DFT results

DFT (PBE) gives Ga3AlN2As2 in P3m1 an E$_{form}$ of -0.19 eV per atom. DFT (PBEsol) predicts that MnTe in #194 (+3.6% biaxial strain in the (0001) plane) has an average volume per atom of 22.0 Å3/atom. Experimentally, unstrained MnTe (Fm-3m) has a volume of 26.73 Å³/atom (diffraction). DFT (PBEsol) gives Ca$_2$Fe$_2$OS$_2$F$_2$ in #139 (on the lattice of Sr2Fe2OS2F2) a calculated VBM–CBM gap of 0.00 eV. PET-OMAD-S+D3(BJ) (machine-learned potential) gives CO2 in Ima2 an average volume per atom of 9.2 Å3/atom. In experiments on CO2 (Pa-3), the volume is 14.82 Å³/atom (150 K, diffraction). r2SCAN meta-GGA gives MgCdSn$_2$O$_6$ in #8 (-2% uniaxial strain along [100]) an electron effective mass of 0.25 mₑ. MS2 predicts that cubic CeO$_2$ (+2% biaxial strain in the (111) plane) has a calculated minimum direct energy gap of 2.242 eV. In experiments on unstrained CeO2 (cubic fluorite, Fm-3m), the smallest direct gap is 3.27 eV (powder, UV-vis absorption). HSE06@PBE gives MgI$_2$ in #186 a calculated VBM–CBM gap of 4.30 eV. DFT (PBE) gives L12 MnNi3 in Pm-3m an electronic density of states near the Fermi level (within about 0.2 eV) of 1.008 states/eV per atom, a DOS spin polarization near E$_F$ of 0.69 % and a largest on-site spin moment of 3.241 Bohr magnetons. Experiment gives it an ordered moment of 3.2 μB (for Mn, ordered alloy).